Calculated properties

Task: estimate the derived from HSE06 and from r2SCAN's bands with HSE06's correction to the gap (with spin-orbit coupling) result for AgCl [P63/mmc] (temperature: 300, carriers: holes, doping: 19).
Answer: computed Eg^SOC 2.32 eV
In experiments on AgCl (Fm-3m), the band gap is 3.25 eV (indirect).

Q: What does HSE06 (with r2SCAN's spin-orbit coupling added) give for CsBr2Cl [Pmc21] (gap: HSE06, wavelength: 589, thickness: 500)?
A: The computed Eg^SOC is 3.25 eV and the computed Eg^dir − Eg (with SOC) is 0.04 eV.

Task: estimate the HSE06, changed by as much as spin-orbit coupling changes PBE's result for Pb3MgNb2O9 [P-3m1] (gap: HSE06, wavelength: 589, thickness: 500).
Answer: computed Eg^SOC 3.33 eV
In the lab, Pb3MgNb2O9 (alloy, Pm-3m) shows a band gap of 3.41 eV (spectroscopic ellipsometry).

Q: What does r2SCAN's bands with HSE06's correction to the gap (with spin-orbit coupling) give for AlSbO4 [P2/c] (temperature: 300, carriers: electrons, doping: 19)?
A: The computed Eg^SOC is 4.32 eV.

Q: What does HSE06 hybrid DFT give for Rb9Tl7V8O28 [P3m1]?
A: The computed Eg^SOC is 3.31 eV.

Task: estimate the derived from HSE06 and from r2SCAN's bands fitted to HSE06's (with spin-orbit coupling) result for HgZn3Te4 [I-42m] (temperature: 300, bands: hse06, carriers: electrons, doping: 19).
Answer: computed Eg^SOC 1.35 eV

Q: What does HSE06 hybrid DFT give for Sr8TiSn3O16 [Immm]?
A: The computed Eg^SOC is 4.96 eV.

Q: What does derived from HSE06 and from r2SCAN's bands with HSE06's correction to the gap (with spin-orbit coupling) give for CsRbSn2O3 [R-3m] (temperature: 300, carriers: holes, doping: 19)?
A: The computed Eg^SOC is 1.74 eV.